Computed values

formula & symmetry & system & theory & remark & result & measured \\
\hline
Ba2 O6 Sc1 Sn1 & Fm3̄m & - & PBEsol & - & density of states within about 0.4 eV of the Fermi level 0.707 states/eV per atom & - \\
Pt1 Si2 Ti2(100) & P4/mbm & 9.3 Å thick film & HSE06 & doubtful: it includes the strain energy of another functional's geometry & surface energy 2.20 J/m² & - \\
Al8 Co1 Pt2 Ru5 & I4/mmm & - & PET-OMat-S (machine-learned potential) & - & bulk modulus 189 GPa & - \\
F6 Fe1 Ga1 Rb1 & P312 & Rbᵢ×, 27 atoms/cell & PBEsol+DMFT & - & largest lasting moment of a d shell in the paramagnet 3.938 μB; largest instantaneous moment of a d shell 3.946 μB & - \\
HfO2 & C2/m & (001) surface, 8.1 Å film & r2SCAN & - & calculated smallest direct gap 4.925 eV & bulk HfO2 (monoclinic, P21/c): smallest direct gap = 5.61 eV (powder, 300 K, diffuse reflectance) \\
O6 Ta1 Ti2(001) & P4₂/mnm & 4.5 Å thick film & HSE06 & - & electron affinity 2.83 eV & - \\
B2 Mn3 O6 & Pnnm & As_O (site 2 of 2), on 1 of 24 sublattice sites & r2SCAN+rVV10 & not the ground state & net spin moment of the cell 59 μB; largest spin moment on one atom 4.453 μB & - \\
Cu2 Pd1 Y3(110) & P4/mmm & 7.3 Å thick film & HISS & - & work function 3.19 eV & - \\
Cl4 Cs2 F2 Mn1 & I4/mmm & - & r2SCAN+rVV10 & - & magnetic moment 0.33 μB per atom & - \\
RhPd8 & I4/mmm & - & PET-OMat-S (machine-learned potential) & - & elastic constant C44 73.36 GPa; highest zone-centre vibration of the computed cell 186.2 cm⁻¹; Poisson's ratio (Hill average) 0.361; longitudinal speed of sound in a polycrystal 4.396 km/s; transverse speed of sound in a polycrystal 2.051 km/s; elastic Debye temperature 277.7 K & - \\
S4 Sn1 V1(110) & Imma & 4.9 Å thick film & HSEsol & - & magnetic moment 0.17 μB per atom & - \\
N6 Ta1 Ti5 & C2/m & V_Ti× (site 2 of 3), 36-atom supercell, referenced to the pure elements & BEEF-vdW & doubtful: it includes the strain energy of another functional's geometry & formation energy 2.28 eV & - \\
S3 Sn1 Sr2 & C2/c & - & optB88-vdW & doubtful: it includes the strain energy of another functional's geometry & formation energy -1.79 eV per atom & - \\
As3 Ge1 Pd4 Sr2 & P4̄m2 & - & BEEF-vdW & - & density of states within about 0.4 eV of the Fermi level 0.520 states/eV per atom & - \\
O1 S3 Si2 & C2 & - & HSE06 & - & elastic Debye temperature 404.1 K & - \\
K3MoO3F3 & R3 & - & r2SCAN+rVV10 & - & calculated widest gap near the Fermi level 4.457 eV; calculated gap between filled and empty levels 4.457 eV & - \\